Within MACE-MPA-0+D3(BJ) (machine-learned potential), GeCl3 [R-3] is found to have a V/N of 34.4 Å³/atom. Within r2SCAN, NaSbSe2 [R-3m] is found to have a V/N of 25.7 Å³/atom. C10H8ClN3 [P-1] was studied in r2SCAN+D3(BJ), where its V/N equals 10.1 Å³/atom. Experiment gives C10H8ClN3 (P-1) a volume of 10.36 Å³/atom (100 K, diffraction). Within EAM (force field), PtMoTi2 [P4/mmm] is found to have a V/N of 16.4 Å³/atom. Within mBEEF, lead borophosphate [P3_221] is found to have a V/N of 12.1 Å³/atom. Experiment gives it a volume of 11.55 Å³/atom (diffraction). Within PBEsol, InGaScBN4 [Pm] is found to have a V/N of 11.4 Å³/atom. CuPtF4 [Immm] (+3% uniaxial deformation along [100]) was studied in PET-OMat-S (machine-learned potential), where its V/N equals 13.9 Å³/atom. Sn4Mo [I-42m] was studied in r2SCAN, where its V/N equals 24.1 Å³/atom. Within PBEsol, AgCu5 [P2/m] is found to have a V/N of 12.3 Å³/atom. Within PBEsol, La2PdPtGe2N2 [P-4m2] (-0.8% uniaxial strain along [110]) is found to have a V/N of 17.1 Å³/atom. CsCrTe2 [R3m] was studied in LDA, where its V/N equals 29.7 Å³/atom. Within HSE06, HAlSeO5 [C2/c] is found to have a V/N of 10.6 Å³/atom. CdI2-type tin(IV) selenide was studied in r2SCAN+rVV10, where its V/N equals 26.3 Å³/atom. As measured, it has a volume of 25.64 Å³/atom (diffraction). Within r2SCAN+rVV10, carbon disulphide [P4_2/mnm] (P = 2 GPa) is found to have a V/N of 21.9 Å³/atom. Within SevenNet-l3i5 (machine-learned potential), Al6InP7 [R3m] is found to have a V/N of 21.5 Å³/atom. K5AgO2Se [P4/mmm] (-1% uniaxial strain along [001]) was studied in r2SCAN+rVV10, where its V/N equals 27.6 Å³/atom. Within PBEsol, Zn5CdSSe5 [P3m1] is found to have a V/N of 22.8 Å³/atom. Within PBEsol, Ru2PuSi2 [Fmmm] (biaxial ε∥ = +3.6%, (001) plane) (remark: not the ground state) is found to have a V/N of 16.9 Å³/atom. Within PBEsol, Ga2AgCuTa4 [Pm] is found to have a V/N of 16.3 Å³/atom. Within r2SCAN+D3(BJ), Nb2PtSe6 [C2/m] (biaxial ε∥ = +1.6%, (010) plane) is found to have a V/N of 22.6 Å³/atom. Within r2SCAN, SnGa3Co4 [P4/mmm] is found to have a V/N of 12.3 Å³/atom. Within PBEsol, Cd2Pb4Te5Se [C2/m] (biaxial ε∥ = -2%, (001) plane) is found to have a V/N of 30.0 Å³/atom. Within PET-OMAD-S (machine-learned potential), NiAs-type titanium monotelluride [P6_3/mmc] (P = 4.5 GPa) is found to have a V/N of 19.6 Å³/atom. In the lab, TiTe (P63/mmc) at ambient pressure shows a volume of 20.34 Å³/atom (diffraction). TiSnZr2Te8 [C2/m] (biaxial ε∥ = -1.5%, (001) plane) was studied in r2SCAN+D3(BJ), where its V/N equals 31.1 Å³/atom. indium vanadate [I4_1/a] was studied in HSE06, where its V/N equals 11.0 Å³/atom. In experiments on InVO4 (Cmcm), the volume is 13.53 Å³/atom (diffraction). monoclinic gallium sesquisulfide [Cc] (biaxial ε∥ = +3.6%, (001) plane) was studied in r2SCAN, where its V/N equals 23.2 Å³/atom. When unstrained Ga2S3 (Cc) is measured, the volume is 21.34 Å³/atom (294 K, diffraction). Within MACE-MPA-0 (machine-learned potential), HfVNb2N2 [Amm2] is found to have a V/N of 13.4 Å³/atom. Within PBEsol, In5Ni2Zr [I4/mmm] (biaxial ε∥ = +1%, (001) plane) is found to have a V/N of 18.5 Å³/atom. Within PET-OMat-S (machine-learned potential), GaCe [Cmcm] is found to have a V/N of 25.6 Å³/atom. PbCaLi2Cl6 [R3] (+3% uniaxial deformation along [0001]) was studied in r2SCAN, where its V/N equals 24.3 Å³/atom. Fe2TeS6 [P42/mnm] was studied in PBEsol, where its V/N equals 17.8 Å³/atom. Within r2SCAN, Ga3VTi4 [I4/mmm] is found to have a V/N of 15.3 Å³/atom.